Crystal; Symmetry; System; Method; Remark; Result; expt.
Ca8Au3Si12; Amm2; start: r²SCAN; G₀W₀@r2SCAN; -; "G0W0 quasiparticle weight at the Fermi level (r2SCAN starting point) 0.70; Fermi-level band narrowing in r2SCAN-based single-shot GW -11 %; G0W0 occupied bandwidth (r2SCAN starting point) 8.53 eV"; -
Sr5Pt9P7; P-6, No. 174; -; r2SCAN+rVV10; -; magnetization M 0.00 μ_B/atom; -
Tm2O2Se; P-3m1; (01-11) surface; DFT (r2SCAN); 4f levels left out; valence band maximum below the vacuum level 4.93 eV; -
SnSi; F-43m, No. 216; -; r2SCAN+rVV10; -; average volume per atom 27.0 Å³/atom; -
SiHSeF; Pm, No. 6; gap: HSE06; the Bethe-Salpeter equation (on r2SCAN's bands, from HSE06's gap); -; E_opt (lowest bright exciton, band gap from HSE06) 3.67 eV; -
SrTi2O5; Cmcm, No. 63; -; r2SCAN, of the electrons alone, at long wavelengths; -; "birefringence 0.174; index of refraction (n) 2.054"; -
Lu3Bi13O24(11-20) surface; R3, No. 146; -; DFT (r2SCAN); perhaps lowered by a distortion; surface energy 0.49 J m-2; -
LiZnTi4O8; F-43m, No. 216; -; DFT (r2SCAN); -; E_f -2.91 eV/atom; -
Y5Ni2(312) surface; C2/c, No. 15; no spin; DFT (r2SCAN); -; surface energy 1.14 J m-2; -
NbAl2; Cmmm; -; DFT (r2SCAN); -; "ρ 5.05 g/cc; energy above the convex hull of competing phases 55 meV/atom; E_coh per atom 4.94 eV/atom; Fermi-level density of states 0.42 per eV per atom"; -
ZnInAsSe; Pmn21, No. 31; -; DFT (r2SCAN); -; E_f -0.59 eV/atom; -
CoHPO3·H2O; P1, No. 1; -; r2SCAN+U+rVV10; -; magnetization M 0.00 μ_B/atom; -
Zr3FeAl5; P-3m1, No. 164; -; DFT (r2SCAN); -; average energy of a set of vacancies 2.00 eV; -
Sr3LaO4; P4/mmm, No. 123; -; r2SCAN+rVV10; -; "ρ 5.72 g/cc; energy above the convex hull of competing phases 38 meV/atom; E_coh per atom 5.71 eV/atom; Fermi-level density of states 0.17 per eV per atom"; -
CsCl-type VRu; -; -; DFT (r2SCAN); -; E_f -0.31 eV/atom; -
GeTe2; I-42d, No. 122; -; r2SCAN+rVV10; -; average volume per atom 33.8 Å³/atom; -
GeSi9; R-3m, No. 166; -; HSE06+D3; -; E_f 0.01 eV/atom; -
In7HfV7O28(CO4); Cm, No. 8; -; r2SCANh; -; "ρ 4.95 g/cc; energy above the convex hull of competing phases 53 meV/atom"; -
β-TeO3; -; -; the study of doping limits (r2SCAN, against HSE06's band edges); -; "n-type doping limit (E_CBM − EF) -2.06 eV; EF − EV at the p-type doping limit 1.03 eV"; -
alpha-ZnP2; -; -; evGW0 from r2SCAN; -; evGW0 direct band gap 2.48 eV; smallest direct gap = 2.46 eV (optical spectra)
Sc2Ru3Sn2(001) surface; I4/mmm, No. 139; -; DFT (r2SCAN); -; surface energy 0.63 J m-2; -
LiScNbAl; F-43m; (331) surface; DFT (r2SCAN); -; surface energy 1.59 J m-2; -
Lu4Hf6Ga2N5(203) surface; C2/m, No. 12; -; DFT (PBEsol); -; surface energy 1.92 J m-2; -
Rb2PtGeTe4; I4/mcm, No. 140; -; r2SCANh; -; magnetization M 0.00 μ_B/atom; -